Simulation summary

We ran r2SCAN+U on CdMnSi2O6 in C2, monoclinic and found that its mean atomic volume is 12.0 Å³/atom.
When Ta3VO6 in P63/mcm is calculated with GGA-PBE, the mean atomic volume is 11.6 Å³/atom.
We ran r2SCAN+rVV10 on RbPbBr3 in R-3 and found that its mean atomic volume is 40.1 Å³/atom.
We ran r²SCAN on Sr2FeOsO6 in P-1, triclinic and found that its mean atomic volume is 12.7 Å³/atom.
We ran r²SCAN on Zr6Sn2Ge in P-62m and found that its mean atomic volume is 22.1 Å³/atom.
When YPt4Cd in F-43m, cubic is calculated with r²SCAN, the mean atomic volume is 18.0 Å³/atom.
When Li4Ga3H12(BH4) in Cm, monoclinic is calculated with r²SCAN, the mean atomic volume is 10.4 Å³/atom.
We ran GGA-PBE on Nb2Ni3Si in P6_3/mmc, hexagonal and found that its mean atomic volume is 13.1 Å³/atom.
We ran r²SCAN on Ruddlesden–Popper NaPrTiO4 and found that its mean atomic volume is 13.0 Å³/atom.
We ran GGA-PBE on rock-salt EuTe in Fm-3m and found that its mean atomic volume is 35.0 Å³/atom. In the lab, it shows a volume of 35.68 Å³/atom (diffraction).
When Y2Rh3Ir2B4 in Fmmm, orthorhombic is calculated with r²SCAN, the mean atomic volume is 13.6 Å³/atom.
We ran r²SCAN on CaB2O4 in Ama2 and found that its mean atomic volume is 9.0 Å³/atom. Experimentally, CaB2O4 (Pccn) has a volume of 10.35 Å³/atom (diffraction).
We ran GGA-PBE on NdPtSb in F-43m, cubic and found that its mean atomic volume is 25.8 Å³/atom.
When CsRbVO3 in Amm2, orthorhombic is calculated with r2SCAN+U, the mean atomic volume is 18.3 Å³/atom.
When MnTcBr6 in R-3 is calculated with r2SCAN+U, the mean atomic volume is 27.1 Å³/atom.
We ran HSE on KYTa2O7 in I-4m2, tetragonal and found that its mean atomic volume is 13.7 Å³/atom.
We ran GGA-PBE on Bi2Ge2S5 in P-3m1 and found that its mean atomic volume is 25.5 Å³/atom.
When LiMgCo2O4 in P2/m, monoclinic is calculated with r2SCAN+U, the mean atomic volume is 9.2 Å³/atom.
When NaTh3PSe5 in Pmn2_1, orthorhombic is calculated with r2SCAN+rVV10, the mean atomic volume is 25.9 Å³/atom.
We ran r²SCAN on CaZn2P2 in P-3m1 and found that its mean atomic volume is 19.0 Å³/atom. Experimentally, it has a volume of 19.31 Å³/atom (diffraction).
We ran r2SCAN+rVV10 on CaBiO2Cl in Cmcm, orthorhombic and found that its mean atomic volume is 18.2 Å³/atom.
We ran r²SCAN on ScRhBi in P-62c, hexagonal and found that its mean atomic volume is 20.2 Å³/atom.
When zircon-type NdVO4 is calculated with r2SCAN+rVV10, the mean atomic volume is 14.4 Å³/atom. Experimentally, it has a volume of 14.39 Å³/atom (diffraction).
When AgHgSBr in Pmma, orthorhombic is calculated with HSE06+D3, the mean atomic volume is 25.9 Å³/atom. When it is measured, the volume is 26.49 Å³/atom (diffraction).